{"formula": "rhombohedral Na2TaAsO6", "sg": "R-3", "xc": "MACE-MPA-0 (machine-learned potential)", "K0 [GPa]": 150}
{"formula": "moncheite (platinum ditelluride)", "case": "+2% uniaxial strain along [0001]", "xc": "LDA+SOC", "DOS within ~0.2 eV of EF [states/eV per atom]": 0.468, "average Fermi velocity [10⁵ m/s]": 5.239}
{"formula": "Cd2SeTe", "sg": "P-4m2", "xc": "PBEsol", "cell volume per atom [Å³ per atom]": 31.1}
{"formula": "hexagonal Fe2SSe", "sg": "P-6m2", "case": "at 4 GPa", "xc": "r²SCAN", "cell volume per atom [Å³ per atom]": 12.9}
{"formula": "tetragonal La2MnScO6", "sg": "P4/mmm", "case": "at 3 GPa", "xc": "PBEsol", "DOS within ~0.2 eV of EF [states/eV per atom]": 0.190, "spin polarisation near the Fermi level [%]": -51.34}
{"formula": "trigonal CuSb2GaSe5", "sg": "P3m1", "xc": "PBE+D3(BJ)", "DOS within ~0.2 eV of EF [states/eV per atom]": 0.202}
{"formula": "orthorhombic TiCr2Ge6", "sg": "C222", "xc": "PBE", "DOS within ~0.2 eV of EF [states/eV per atom]": 0.383, "spin polarisation near the Fermi level [%]": -9.79, "maximum local spin moment [μB]": 1.140}
{"formula": "β-silicon nitride", "case": "started as P63/m", "xc": "PBE", "remark": "doubtful", "formation energy from the elements [eV per atom]": -1.01, "experiment": "formation enthalpy -828 kJ/mol (powder, 298.15 K, fluorine combustion calorimetry)"}
{"formula": "HfTiO4", "sg": "Pmmm", "case": "+1.5% uniaxial strain along [010], other dimensions held", "xc": "PBE0", "theoretical lowest direct bandgap [eV]": 4.169}
{"formula": "hexagonal GaB5N6", "sg": "P-62m", "xc": "LDA", "remark": "doubtful: it includes the strain energy of another functional's geometry", "formation energy from the elements [eV per atom]": -1.23}
{"formula": "monoclinic Al4P3As", "sg": "Pm", "case": "+1.5% biaxial strain in the (100) plane", "xc": "PET-OMAD-S+D3(BJ) (machine-learned potential)", "cell volume per atom [Å³ per atom]": 20.9}
{"formula": "hexagonal WHfSe2Te2", "sg": "P-6m2", "case": "+2% uniaxial strain along [11-20]", "xc": "PBE+D3(BJ)", "theoretical band gap Eg [eV]": 0.00}